At the MS2 level, Au substituting for Mg (site 1 of 2) in Mg2AlNbO6 (R3) (25% Au) shows a calculated maximum gap around the Fermi energy of 1.991 eV and a calculated HOMO-LUMO energy gap ΔE_HL of 0.000 eV.

At the r²SCAN+D3(BJ) level, Hf₄S₅ClSe₂ (P3m1) (dopants on mutually distant sites) (remark: doubtful: the moment doesn't fit the electron count, so bands are partly filled on this k-mesh) shows a calculated maximum gap around the Fermi energy of 0.877 eV and a calculated HOMO-LUMO energy gap ΔE_HL of 0.000 eV.

At the HSE06@PBE level, neutral antisite Zr on the Ge sublattice (ZrGe) (site 1 of 2) in HfZrGe₂O₈ (I-4) (24-site supercell) shows a calculated maximum gap around the Fermi energy of 6.001 eV and a calculated HOMO-LUMO energy gap ΔE_HL of 6.001 eV.

According to r2SCAN meta-GGA, a neutral Al vacancy in GaAlAsSb (R3m) (under +0.8% of biaxial strain in the (0001) plane (on the ordered crystal's own axes), 28-atom cell) (remark: doubtful: the moment doesn't fit the electron count, so bands are partly filled on this k-mesh) has a calculated maximum gap around the Fermi energy of 0.991 eV and a calculated HOMO-LUMO energy gap ΔE_HL of 0.000 eV.

According to DFT (PBEsol), an As-for-Se substitution (AsSe) in spinel CdAl₂Se₄ (dopant: As, 12.5%) has a calculated maximum gap around the Fermi energy of 0.707 eV and a calculated HOMO-LUMO energy gap ΔE_HL of 0.000 eV. Experiment gives undoped CdAl2Se4 (I-4) a band gap of 3.08 eV (13 K, optical energy gap).

At the HSE06@PBE level, WMoS₂Se₂ (P3m1) shows a calculated maximum gap around the Fermi energy of 1.198 eV and a calculated HOMO-LUMO energy gap ΔE_HL of 1.198 eV. Experimentally, WMoS2Se2 (alloy, P63/mmc) has an optical gap of 1.74 eV (nanostructure, UV-Vis absorbance).

According to PW91, SnSi2O6 (C2) has a calculated maximum gap around the Fermi energy of 3.419 eV and a calculated HOMO-LUMO energy gap ΔE_HL of 3.419 eV.

At the B3LYP level, a neutral Cd vacancy in MgCd2STe2 (I-4m2) (30-atom cell) shows a calculated maximum gap around the Fermi energy of 2.117 eV and a calculated HOMO-LUMO energy gap ΔE_HL of 2.117 eV.

At the PBE0@PBE level, neutral interstitial Mg (Mgᵢ) in cubic perovskite RbMgH₃ (40-site supercell) shows a calculated maximum gap around the Fermi energy of 2.155 eV and a calculated HOMO-LUMO energy gap ΔE_HL of 1.840 eV.

At the DFT (PBE) level, a neutral O-site vacancy (VO) (site 2 of 4) in CaZrTa₂O₈ (C2) (24-site supercell) (remark: doubtful) shows a calculated maximum gap around the Fermi energy of 2.387 eV.

According to r²SCAN+rVV10, α-BiB₃O₆ (C2) has a calculated maximum gap around the Fermi energy of 4.368 eV and a calculated HOMO-LUMO energy gap ΔE_HL of 4.368 eV. In the lab, BiB3O6 (C2) shows a band gap of 4.55 eV (single crystal).

According to DFT (PBEsol), an Al-for-Pb substitution (AlPb) in tetragonal PbTiO₃ (dopant: Al, 25%) has a calculated maximum gap around the Fermi energy of 2.248 eV and a calculated HOMO-LUMO energy gap ΔE_HL of 0.000 eV.

At the HSE06@PBE level, NaS₂ (I-42d) shows a calculated maximum gap around the Fermi energy of 3.073 eV and a calculated HOMO-LUMO energy gap ΔE_HL of 3.073 eV.

According to PW91, an As-for-O substitution (AsO) (next to 2 Nb and 1 Ta) in TaNbO₅ (Pmn2₁) (sublattice concentration 1/20) (remark: doubtful: the moment doesn't fit the electron count, so bands are partly filled on this k-mesh) has a calculated maximum gap around the Fermi energy of 1.391 eV and a calculated HOMO-LUMO energy gap ΔE_HL of 0.000 eV.

According to B3LYP, a neutral In-site vacancy (VIn) (next to 1 N) in In₆NP₅ (P2) (24-site supercell) has a calculated maximum gap around the Fermi energy of 0.407 eV and a calculated HOMO-LUMO energy gap ΔE_HL of 0.000 eV.

At the HSE06 hybrid DFT level, a Se-for-Br substitution (SeBr) in B2 CsBr (sublattice concentration 1/16) shows a calculated maximum gap around the Fermi energy of 3.265 eV, a calculated HOMO-LUMO energy gap ΔE_HL of 1.553 eV, a total magnetic moment per cell of 1 μB and a largest single-site spin moment (m_max) of 0.509 μB. In the lab, undoped CsBr (Pm-3m) shows a band gap of 7.3 eV.

At the PBE+D3(BJ) level, MgZnSe2 (P3m1) shows a calculated maximum gap around the Fermi energy of 1.594 eV and a calculated HOMO-LUMO energy gap ΔE_HL of 1.594 eV.

At the DFT (PBEsol) level, a neutral Cd-site vacancy (VCd) in Na₂SrCdSb₂ (Pmc2₁) (24-site supercell) shows a calculated maximum gap around the Fermi energy of 0.291 eV and a calculated HOMO-LUMO energy gap ΔE_HL of 0.000 eV.

At the AM05 level, an O-for-N substitution (ON) in γ-Ge₃N₄ (Fd-3m) (sublattice concentration 1/16) shows a calculated maximum gap around the Fermi energy of 1.706 eV and a calculated HOMO-LUMO energy gap ΔE_HL of 0.000 eV.

According to HSE06 hybrid DFT, Ce substituting for Y in Cs2AgYCl6 (Fm-3m) (1 in 4) (remark: doubtful) has a calculated maximum gap around the Fermi energy of 4.691 eV.

According to DFT-LDA, InGaO₃ (R32) has a calculated maximum gap around the Fermi energy of 1.511 eV and a calculated HOMO-LUMO energy gap ΔE_HL of 1.511 eV. Experiment gives InGaO3 (β-Ga2O3 type, C2/m) a band gap of 3.3 eV (approximate).

At the DFT-LDA level, SnSSe (P3m1) shows a calculated maximum gap around the Fermi energy of 0.387 eV and a calculated HOMO-LUMO energy gap ΔE_HL of 0.387 eV. In experiments on SnSSe (alloy, P-3m1), the band gap is 1.59 eV (nanostructure, diffuse reflectance).

According to HSE06 hybrid DFT, a Pb-for-Al substitution (PbAl) (next to 1 Al and 3 S) in ordered AlSe₀.₅S₀.₅ (P-6m2) (sublattice concentration 1/16) (remark: doubtful) has a calculated maximum gap around the Fermi energy of 1.298 eV, a total magnetic moment per cell of 0.500 μB and a largest single-site spin moment (m_max) of 0.022 μB.

According to PBEsol+D3(BJ), a P-for-C substitution (PC) in 3C-GeC (dopant: P, 6.25%) has a calculated maximum gap around the Fermi energy of 0.992 eV and a calculated HOMO-LUMO energy gap ΔE_HL of 0.000 eV.